Computed values

crystal; symmetry; system; theory; remark; net magnetization [Bohr magnetons per atom]; measured
MnNiAsBr; P3m1; at 16 GPa; revPBE; -; 0.67; -
rhombohedral Al1 O3 V1; R32; -; SCAN; -; 0.40; -
Co2Ni; Cm; +3% uniaxial strain along [001]; LDA; -; 1.33; -
monoclinic Fe1 Ni1; C2/m; uniaxially strained by +3% along [010]; rSCAN; -; 1.79; unstrained Fe1 Ni1 (alloy, Fm-3m): saturation moment per atom = 1.64 μB (magnetic induction)
rhombohedral Bi1 Fe1 O3; R3c; biaxial ε_∥ = +0.5%, (0001) plane; PBE; not the ground state; 0.81; Bi1 Fe1 O3 (perovskite): saturation moment per atom = 0.01 μB (in a saturating field, 5 K, weak ferromagnetism of canted antiferromagnet, epitaxial film, SQUID magnetometry)
Se4 Sn1 V1; -; two-dimensional (2D) nanosheet; PBEsol; -; 0.13; -
hexagonal Ge3 K1 O9 V1; P-6c2; -; PBE+U; -; 0.00; -
cubic Gd1 Ge12 Ir4; Im-3; -; PBE+U; -; 0.41; -
rhombohedral La1 O6 Ru1 Sr2; R-3; biaxial ε_∥ = +1.5%, (11-20) plane; PBE; -; 0.30; -
rhombohedral Co1 Ir1; R-3m; -; LDA; not the ground state; 0.73; -
α-Sr2VO4; I4/mmm; -; LAK; -; 0.14; -
CsCl-type MnZn; -; biaxial ε_∥ = +0.8%, (001) plane; RPBE; -; 0.00; -
trigonal Cr3 Li1 O8 Y1; P3m1; -; r2SCAN; -; 0.46; -
FeCo2Sn3; Cmmm; -; LDA; -; 0.25; -
trigonal Cr1 Li1 Te2; P-3m1; -; vdW-DF-cx; -; 0.75; -
rutile VO2; P42/mnm; +2.4% biaxial strain in the (001) plane, other dimensions held; WC; -; 0.33; -
bcc Fe; Im-3m; -; LAK; -; 2.68; saturation moment per atom = 2.22 μB (from saturation magnetisation)
tetragonal C4 Lu1 Ni4; P4_2/n; -; PBE; -; 0.00; -
orthorhombic Fe1 H1 Se2; Pnnm; (100)-plane biaxial strain: +4.5%, cell clamped out of plane; LDA; -; 0.22; -
monoclinic Co3 Mn1; P2/m; -; WC; -; 2.05; Co0.75Mn0.25 (alloy, Fm-3m): saturation moment per atom = 0.5 μB (magnetisation)
SrLaFeTiO6; F-43m; -0.75% uniaxial strain along [111]; PBEsol; -; 0.10; -
monoclinic Co1 Ni2 Pd3; C2/m; uniaxial ε_[001] = -4.5%, ε_⊥ = 0; PBEsol; -; 0.70; -
tetragonal Ca7 Fe4 Ge13; P4/m; -; PBE; -; 0.21; -
VSe2; -; sheet, on the lattice of NbSe2; PBEsol; -; 0.33; -